Br₂KTl (space group R3̄m) by N12 -> minimum optical phonon frequency ω_min at the Γ point (imaginary modes negative) 42.35 1/cm, average electronic part of the relative permittivity 3.301, mean long-wavelength refractive index 1.817, optical birefringence (extraordinary minus ordinary) -0.049
Cu₂HfMnS₄ (space group I4̄2m), +2% biaxial strain parallel to (010) by HSE06 -> me* 0.58 m_0
ordered Ba₀.₂₅Ca₀.₇₅GeO₃ (space group Pm), -1.2% biaxial strain parallel to (100) by rigid-ion Morse (force field) (remark: doubtful) -> volume per atom 11 Å³ per atom
AgBa₄NiO₈ (space group Cmmm) by r2SCAN -> volume per atom 15 Å³ per atom
Cd₆S₅Te (space group R3), uniaxial strain ε = +0.5% along [11̄00] by r2SCAN -> directional harmonic mean hole mass ⟨1/mh*⟩⁻¹ 0.448 m_0, strain energy per atom 0.076 meV per atom, tension-positive uniaxial stress 0.232 GPa
ordered Hf₀.₂₅Zr₀.₂₅Ti₀.₅NbGe (space group Amm2), under 8 GPa pressure by TM -> mean density of states in a window of roughly ±0.4 eV centred on EF 0.526 states/eV per atom
Au₆MnTi (space group P4/mmm) by LAK (remark: doubtful: it includes the strain energy of another functional's geometry) -> formation energy per atom -0.1 eV/atom
GeLaN₂O₂Y (space group P3m1) by LDA -> directional harmonic mean hole mass ⟨1/mh*⟩⁻¹ 1.900 m_0
ordered Mg₀.₇₅Zn₀.₂₅O (space group Pmmm), -1% biaxial strain parallel to (100) by PBEsol -> volume per atom 9 Å³ per atom
Nb₅Te₄ (space group I4/m), -1% biaxial strain parallel to (001) by PBEsol -> volume per atom 21 Å³ per atom; vs lab value: unstrained Nb5Te4 (I4/m): volume 21.63 Å³/atom (diffraction)
HfMo₃N₆W₂ (space group P3m1), same cell size and shape as HfMo₃Cr₂N₆ by PBEsol -> mean density of states in a window of roughly ±0.4 eV centred on EF 0.348 states/eV per atom
Rb2CaSe2O8 (space group R-3m), -1.5% biaxial strain in the (0001) plane by PBEsol -> me* 0.50 m_0
ordered Ga₀.₅Al₀.₃₇₅In₀.₁₂₅As₀.₇₅Sb₀.₂₅ (space group Cm), uniaxial [100] strain of +2.4%, laterally clamped by HSE06 -> computed band gap Eg 0.9 eV
O₈SiSn₂Zn₂ (space group C2/m), same cell size and shape as Cd₂Sn₂SiO₈ by r2SCAN -> me* 0.28 m_0
GeS₃Tl (space group P3̄1m) by rev-vdW-DF2 -> compression modulus 30 GPa
CGe₂Si (space group R3m) by AM05 (remark: doubtful: it includes the strain energy of another functional's geometry) -> formation energy per atom 0.4 eV/atom
Cr₅Mo₂ (space group I4/mmm) by PBEsol -> formation energy per atom 0.1 eV/atom
BiF₆In (space group P3̄) by r2SCAN -> computed band gap Eg 3.6 eV
Mg2Hg2SSe3 (space group P3m1) by PBEsol -> density ρ 5.594 g cm⁻³, nearest-neighbor distance averaged over all atoms 2.552 Å, lattice parameter along the a axis 4.245 Å, lattice constant c 13.67 Å, mean distance between the magnesium site and the 4 closest atoms 2.558 Å
Al₂NaO₆Ta (space group R3̄) by r2SCAN (remark: doubtful) -> me* 1.95 m_0
HfLuNO₂ (space group Imma), under 2.5 GPa pressure by HSE06@PBE -> computed band gap Eg 1.9 eV
Ir₄Mn (space group C2/m), under 8 GPa pressure by BEEF-vdW -> mean density of states in a window of roughly ±0.4 eV centred on EF 0.931 states/eV per atom, maximum local spin moment 2.265 μB
Cu₂HgO₄Si (space group Pmn2₁) by PBEsol+D3(BJ) (remark: doubtful: it includes the strain energy of another functional's geometry) -> formation energy per atom -1.2 eV/atom
Ni₉Si₂Zn (space group P4/mmm) by PET-OMat-S (machine-learned potential) -> minimum optical phonon frequency ω_min at the Γ point (imaginary modes negative) 105.1 1/cm
Al₂MnV (space group P4/mmm), +1.5% biaxial strain parallel to (001) by SevenNet-0 (machine-learned potential) -> strain energy per atom 1.651 meV per atom, average in-plane stress (tensile positive) 1.125 GPa
KBaAs (space group P-62m) by PBEsol -> lattice parameter along the a axis 8.466 Å, lattice constant c 4.907 Å, density ρ 4.111 g cm⁻³, nearest-neighbor distance averaged over all atoms 3.306 Å
ordered As₂S₁.₅Te₁.₅, freestanding sheet, biaxial in-plane strain ε = +3% by PBEsol -> me* 0.12 m_0
Ba₂BrGaO₃ (space group P4/nmm), under 9 GPa pressure by LDA -> computed Eg^dir 2.254 eV
Bi₂PdPtTm₂ (space group P4̄m2), same cell size and shape as Tm₂PdPtSb₂ by PBEsol (remark: doubtful: the average over energy may be far from the value at the Fermi level itself, and can even change the other way) -> mean density of states in a window of roughly ±0.2 eV centred on EF 3.236 states/eV per atom
ordered In₀.₁Ga₀.₁Al₀.₈As₀.₄Sb₀.₆ (space group Pm) by r2SCAN -> photon energy at which the absorption coefficient reaches 10 μm⁻¹ 2.354 eV, reflectance at 589 nm 34.69 %, refractive index at 589 nm 3.848, k at 589 nm 0.248, refractive index at 193 nm 0.990, k at 193 nm 2.436
Zn2Si2As3P (space group C2) by HSE06 -> computed Eg^dir 1.814 eV
Pb2CdSnTe4 (space group Cccm) by PET-OMat-S (machine-learned potential) -> polycrystalline transverse sound velocity 1.559 km s⁻¹, Debye temperature (elastic) 161.6 K